Simulation summary

We ran PBE+D3(BJ) on BiSbSe2Te (#160) and found that its volume per atom is 28.8 A^3/atom.
We ran PET-OMAD-S+D3(BJ) (machine-learned potential) on GaAl2InPAs3 (#6) ((001) in-plane biaxial strain of +0.5%) and found that its volume per atom is 22.8 A^3/atom.
When Mn3Al (Pm-3n) is calculated with CHGNet 0.3.0 (machine-learned potential), the volume per atom is 11.8 A^3/atom.
We ran DFT-PBEsol on InSb-I and found that its volume per atom is 34.6 A^3/atom. In the lab, it shows a volume of 33.98 Å³/atom (diffraction).
When CuPt2Co (#47) is calculated with MACE-MPA-0 (machine-learned potential), the volume per atom is 13.7 A^3/atom.
We ran DFT (LDA) on NaMoO3 (R-3c) (+0.5% biaxial strain in the (0001) plane) and found that its volume per atom is 11.3 A^3/atom.
When AgLaOTe (#156) is calculated with MACE-MPA-0 (machine-learned potential), the volume per atom is 25.9 A^3/atom.
When tetragonal HfO2 is calculated with DFT (LDA), the volume per atom is 10.5 A^3/atom. When HfO2 (P21/c) is measured, the volume is 11.53 Å³/atom (diffraction).
We ran SevenNet-l3i5+D3(BJ) (machine-learned potential) on BiLaO3 (#161) (+1% axial strain in the [0001] direction) and found that its volume per atom is 17.0 A^3/atom.
We ran DFT-PBE on 3C-SiC (#216) ((001) in-plane biaxial strain of -2%) and found that its volume per atom is 10.2 A^3/atom. Experimentally, unstrained SiC (F-43m) has a volume of 10.35 Å³/atom (diffraction).
When MgZnO2 (R-3m) is calculated with PBEsol+D3, the volume per atom is 9.4 A^3/atom.
We ran DFT-PBE on GaNi2Y (#62) and found that its volume per atom is 16.2 A^3/atom.
When GaB3N3P (P3m1) is calculated with PBE+D3(BJ), the volume per atom is 11.0 A^3/atom.
We ran MACE-MPA-0 (machine-learned potential) on Co9WTaTi (#99) and found that its volume per atom is 11.9 A^3/atom.
When CaLi4N2 (#141) is calculated with MACE-MPA-0 (machine-learned potential), the volume per atom is 12.8 A^3/atom.
When AlInSb2 (#156) is calculated with revTPSS, the volume per atom is 32.1 A^3/atom.